crystal & space group & system & method & calculated E$_g$ (direct) [eV] & measured \\
\hline
MgScS$_2$I & I-4m2, tetragonal & - & BLYP & 2.014 & - \\
GaAl$_2$N$_3$ & P3m1, trigonal & +2% [0001] uniaxial strain & HSE06@PBE & 4.130 & GaAl2N3 (alloy, P63mc): band gap 4.87 eV (film, optical transmittance and reflectance) \\
Hf$_2$ZrTiO$_8$ & Pm, monoclinic & biaxial ε$_∥$ = +4.5%, (010) plane & DFT-PBE & 2.817 & - \\
LiBiCl$_6$ & R-3, rhombohedral & -1% [0001] uniaxial strain & HSE06+D3(BJ) & 1.760 & - \\
Li$_5$AsO & F-43m, cubic & - & DFT-PBEsol & 0.475 & - \\
GeSi$_3$O$_8$ & C2/m, monoclinic & +2% [001] uniaxial strain & GW (G₀W₀@PBE) & 6.856 & - \\
ZrO2 & P42/nmc & - & GW (G₀W₀@PBE) & 5.667 & ZrO2 (tetragonal, P42/nmc): smallest direct gap 5.87 eV (film, nanostructure, 5 nm layers in Al2O3 nanolaminate, Al2O3 absorption subtracted, optical transmission and reflection) \\
Cs$_2$CdPbBr$_6$ & Fm-3m, cubic & - & DFT-HSE06 & 3.495 & - \\
BiSb3Se2Te4 & - & sheet, -0.5% uniaxial strain along a shortest lattice vector & HSE06@PBE & 1.334 & - \\
Al₄TeSeS₂ & P3m1 & -0.75% uniaxial strain along [1-100] & HSE06+D3(BJ) & 1.864 & - \\
K$_2$SrH$_2$Br$_2$ & P4/mmm, tetragonal & fixed K$_2$CaH$_2$Br$_2$ cell & PBE+D3 & 2.863 & - \\
cotunnite-type tin dichloride & Pnma, orthorhombic & biaxial ε$_∥$ = +4.5%, (100) plane & GLLB-SC & 5.229 & unstrained SnCl2 (Pnma): band gap 3.9 eV (300 K, diffuse reflectance) \\
magnesium monoxide & - & biaxial ε$_∥$ = +1.5%, (111) plane & HSE06@PBE & 6.160 & unstrained MgO (Fm-3m): band gap 7.83 eV \\
Bi2Sc2SeS3Te2 & - & sheet & DFT-PBE & 0.907 & - \\
Mo$_2$SSe$_3$ & P3m1, trigonal & +1.5% shear deformation between [1-100] and [11-20] & revPBE & 1.202 & - \\
YScAlN3 & Imm2 & +2.4% biaxial strain in the (001) plane & DFT-PBEsol & 1.238 & - \\
BaPbTi2O6 & P4mm & - & DFT-HSE06 & 3.652 & - \\
InGaS$_2$ & P3m1, trigonal & - & HSE06@PBE & 1.815 & - \\
chalcopyrite CGSe & I-42d, tetragonal & -1% [001] uniaxial strain & DFT-HSE06 & 1.359 & unstrained CuGaSe2 (chalcopyrite, I-42d): band gap 1.68 eV \\
Na$_4$TeO$_5$ & P-1, triclinic & at 8 GPa & HSE06@PBE & 4.213 & - \\
InAlSb$_2$ & P-4m2, tetragonal & biaxial ε$_∥$ = -2.25%, (001) plane & DFT-PBEsol & 0.601 & - \\
cubic perovskite KPbCl$_3$ & - & - & vdW-DF-cx & 1.880 & - \\
Ga$_4$AlP$_5$ & R3m, rhombohedral & biaxial ε$_∥$ = -2.25%, (0001) plane & DFT (LDA) & 2.017 & - \\
BaSrPdO$_3$ & Imm2, orthorhombic & at 12 GPa & WC & 0.715 & - \\
epsilon-indium(II) selenide & P-6m2, hexagonal & biaxial ε$_∥$ = +1%, (0001) plane & B3PW91 & 1.148 & unstrained InSe (P-6m2): band gap 1.31 eV (4 K, near-band-edge photoluminescence peak) \\
CsCl-type CsBr & Pm-3m & at 1 GPa & DFT (LDA) & 4.238 & CsBr (Pm-3m) at ambient pressure: band gap 7.3 eV \\
scheelite-type rubidium pertechnetate & - & - & B3LYP & 5.248 & - \\
GaAl5P6 & Cm & -0.8% uniaxial strain along [010] & DFT (LDA) & 1.620 & - \\
NaTaS3 & R3m & at 2 GPa & DFT-r2SCAN & 1.807 & - \\
Sc$_4$In$_3$N$_7$ & Cm, monoclinic & - & DFT-PBEsol & 1.712 & - \\
Sn$_2$Ge$_2$SSe$_3$ & Pm, monoclinic & +1.8% shear deformation between [010] and [001] & rev-vdW-DF2 & 0.880 & - \\
Al4Te2SeS & Pm & - & HSE06@PBE & 1.563 & - \\